{"compound": "TiSn2Se6", "space_group": "C2/m, #12", "system": "ε_biax = -2% in the (001) plane", "method": "hybrid DFT (HSE06)", "remark": "doubtful", "computed energy band gap [eV]": 0.34}
{"compound": "BaPt2As", "space_group": "I-42d, #122", "system": "at 1.5 GPa", "method": "DFT (LDA)", "D(E) averaged from about 0.2 eV below to about 0.2 eV above E_F [states/eV per atom]": 0.317}
{"compound": "Ba3Pb3Sr2Ta4O18", "space_group": "P-6, #174", "method": "DFT (r2SCAN)", "directionally averaged hole effective mass (harmonic mean) [m0]": 5.702, "highest Γ-point phonon frequency of the simulation cell [cm^-1]": 818.7, "E_mix (ref. Ba3SrTa2O9 and Pb3SrTa2O9, both P63/m) [meV/atom]": 5.405}
{"compound": "MgP2", "space_group": "I4122", "system": "on the lattice of MgAs2", "method": "DFT (r2SCAN)", "mean nearest-neighbour (NN) spacing [Å]": 2.388, "⟨d_NN⟩ (P site, 4-fold coordination) [Å]": 2.467}
{"compound": "Y5ScWO12", "space_group": "P1, #1", "method": "DFT (PBEsol)", "remark": "doubtful", "directionally averaged hole effective mass (harmonic mean) [m0]": 2.571}
{"compound": "LaCuP", "space_group": "I4_1md, #109", "method": "DFT (r2SCAN)", "E_f [eV/atom]": -1.11}
{"compound": "Ga2PBi", "space_group": "I-42d, #122", "method": "MACE-MPA-0 (machine-learned potential)", "E_f [eV/atom]": -0.17}
{"compound": "In6As2PSb3", "space_group": "C2/m", "method": "DFT (PBEsol)", "D(E) averaged from about 0.4 eV below to about 0.4 eV above E_F [states/eV per atom]": 0.474, "highest Γ-point phonon frequency of the simulation cell [cm^-1]": 214.7, "E_mix (ref. In2AsSb and In2PSb, both R-3m) [meV/atom]": 0.902}
{"compound": "TaPt5", "space_group": "Cmmm, #65", "system": "at 8 GPa", "method": "r2SCAN-L", "D(E) averaged from about 0.2 eV below to about 0.2 eV above E_F [states/eV per atom]": 0.721}
{"compound": "BAl5N4P2", "space_group": "P3m1, #156", "method": "DFT (r2SCAN)", "cell volume per atom [Å3/atom]": 12.1}
{"compound": "ScIn2AlN4", "space_group": "Amm2", "system": "at 12 GPa", "method": "DFT (PBEsol)", "min. optical phonon freq. at Γ (imag. as negative) [cm^-1]": 71.26, "κ_l,avg (300 K) [W/m-K]": 45.95, "directionally averaged lattice thermal conductivity at room temperature without isotope scattering [W/m-K]": 46.20}
{"compound": "orthorhombic LaScO3", "space_group": "Pnma", "system": "-1.2% uniaxial strain along [010]", "method": "r2SCAN+D3(BJ)-ATM", "remark": "without LO-TO splitting", "maximum zone-center phonon frequency (no LO-TO splitting) [cm^-1]": 682}
{"compound": "2H-YCuO2", "system": "-0.8% [0001] uniaxial strain", "method": "DD-RSH-CAM", "computed direct gap E_g,dir [eV]": 5.135}
{"compound": "Au3Si", "space_group": "I4/mcm, #140", "system": "at the lattice parameters of Ir3Si", "method": "hybrid DFT (HSE06)", "D(E) averaged from about 0.2 eV below to about 0.2 eV above E_F [states/eV per atom]": 0.268}
{"compound": "LaAlSeS", "space_group": "Pm, #6", "method": "AM05", "remark": "doubtful: the cell and its end members may not have kept one structure", "E_mix (ref. LaAlSe2 and LaAlS2, both Pmn21) [meV/atom]": 16.99}
{"compound": "TaTi2W2Mo", "space_group": "Amm2", "method": "PET-OMAD-S (machine-learned potential)", "min. optical phonon freq. at Γ (imag. as negative) [cm^-1]": 108.1}
{"compound": "HfPtSe3Te", "space_group": "P3m1, #156", "system": "(0001) biaxial strain, ε_∥ = +1.5%, ε_⊥ = 0", "method": "r2SCAN+D3(BJ)", "remark": "without LO-TO splitting", "maximum zone-center phonon frequency (no LO-TO splitting) [cm^-1]": 212}
{"compound": "AgNCO", "space_group": "P2_1/m, #11", "method": "HSE06+D3", "remark": "without LO-TO splitting", "maximum zone-center phonon frequency (no LO-TO splitting) [cm^-1]": 2306, "experiment": "highest zone-centre phonon 2152 cm⁻¹ (powder, FT-IR absorption)"}
{"compound": "LiAgGa2S4", "space_group": "I-42m", "system": "+1.2% biaxial strain in the (001) plane", "method": "DFT (PBEsol)", "computed energy band gap [eV]": 1.38}
{"compound": "FeC2N2S2", "space_group": "P-1, #2", "method": "vdW-DF-C09", "remark": "doubtful: it includes the strain energy of another functional's geometry", "E_f [eV/atom]": 0.13}
{"compound": "ZrGa2", "space_group": "P6/mmm", "system": "+3% shear strain between [0001] and [11-20]", "method": "r2SCAN+SOC", "D(E) averaged from about 0.2 eV below to about 0.2 eV above E_F [states/eV per atom]": 0.168, "strain energy [meV/atom]": 4.184, "shear stress [GPa]": 2.519}
{"compound": "Ga4B3P7", "space_group": "R3m, #160", "method": "PET-OMAD-S (machine-learned potential)", "cell volume per atom [Å3/atom]": 16.2}
{"compound": "Co2NiAl", "space_group": "P4/mmm, #123", "system": "-2% [110] uniaxial strain", "method": "DFT (PBEsol)", "D(E) averaged from about 0.2 eV below to about 0.2 eV above E_F [states/eV per atom]": 1.186, "Fermi-surface average of v_F [10⁵ m/s]": 1.889, "spin polarisation near the Fermi level [%]": -70.88, "maximum atom-resolved spin moment [μ_B]": 1.302, "strain energy [meV/atom]": 3.721, "tension-positive uniaxial stress [GPa]": -5.615}
{"compound": "In3Ga3AlAs7", "space_group": "R3m, #160", "method": "hybrid DFT (HSE06)", "computed energy band gap [eV]": 0.66}